We ran LDA on In2AlPSb2 (I-4m2) and found that its elastic Debye temperature is 256.0 K.

When TaV2SiC4 (P3m1) (at a pressure of 4.5 GPa) is calculated with r²SCAN, the lattice constant a is 3.163 Å, the lattice constant c is 10.62 Å, the density is 6.478 g/cm³, the mean distance to the nearest neighbour is 1.919 Å and the mean distance from the V site to its 4 nearest neighbours is 1.939 Å.

When Pd (fcc, Fm-3m) is measured, the bulk modulus is 180 GPa. When palladium (R-3m) is calculated with r²SCAN, the bulk modulus is 185 GPa.

We ran PBEsol on barium aluminum tantalate (Fm-3m) and found that its density is 7.682 g/cm³, its mean distance to the nearest neighbour is 2.138 Å, its lattice constant a is 7.938 Å and its mean distance from the Ba site to its 3 nearest neighbours is 2.807 Å.

We ran PBEsol on Al3P2As (Imm2) (remark: doubtful) and found that its mean electron effective mass is 0.31 electron masses.

We ran PBEsol on NaAsTe2 (R3m) and found that its volume is 28.3 Å³ per atom.

When TaIn3 (I4/mmm) is calculated with HSE06 (remark: without LO-TO splitting), the highest zone-center phonon frequency is 166 cm⁻¹.

Experimentally, unstrained MnCoNiSn (F-43m) has a saturation moment per atom of 1.2 μB (5 K, magnetisation isotherm to 50 kOe). We ran PBEsol on quaternary Heusler MnCoNiSn (F-43m) (-1% biaxial strain parallel to (001)) and found that its net magnetic moment is 1.20 μB per atom.

We ran PBEsol on cadmium metastannate (R3c) and found that its hole mass (harmonic mean over directions) is 2.068 m_e, its shear modulus (Hill average) is 72.10 GPa, its Young's modulus (Hill average) is 188.6 GPa, its elastic constant C11 is 297.4 GPa and its elastic constant C12 is 144.5 GPa.

When Ga2SeS (P3m1) (under uniaxial strain of +1% in the [1-100] direction) is calculated with r2SCAN+D4, the energy relative to the unstrained cell is 0.733 meV/atom and the uniaxial stress, positive in tension is 1.007 GPa.

We ran HSE06 on B4Sb3As (P-43m) (remark: doubtful: it includes the strain energy of another functional's geometry) and found that its energy of mixing from BAs and BSb in the F-43m structure is 47.12 meV/atom.

When Mg2C3 (Pnnm) (-3.6% biaxial strain in the (001) plane, other dimensions held) is calculated with HSE06, the calculated smallest direct gap is 3.891 eV, the energy relative to the unstrained cell is 27.77 meV/atom and the mean in-plane stress, positive in tension is -10.41 GPa.

In experiments on unstrained BAs (zinc blende, F-43m), the highest zone-centre phonon is 698 cm⁻¹ (single crystal, 294 K, Raman spectroscopy). When cubic boron arsenide (F-43m) (+2% equibiaxial strain in (110), other strain components zero) is calculated with r²SCAN (remark: without LO-TO splitting), the highest zone-center phonon frequency is 683 cm⁻¹.

When ScHfAu2 (Fm-3m) is calculated with PBEsol, the calculated band gap is 0.00 eV.

When Ta4Au (Fmmm) is calculated with PBEsol, the elastic Debye temperature is 223.8 K.

We ran WC on Zr6CuGa (Pm-3) and found that its density of states within about 0.2 eV of the Fermi level is 0.907 states/eV per atom.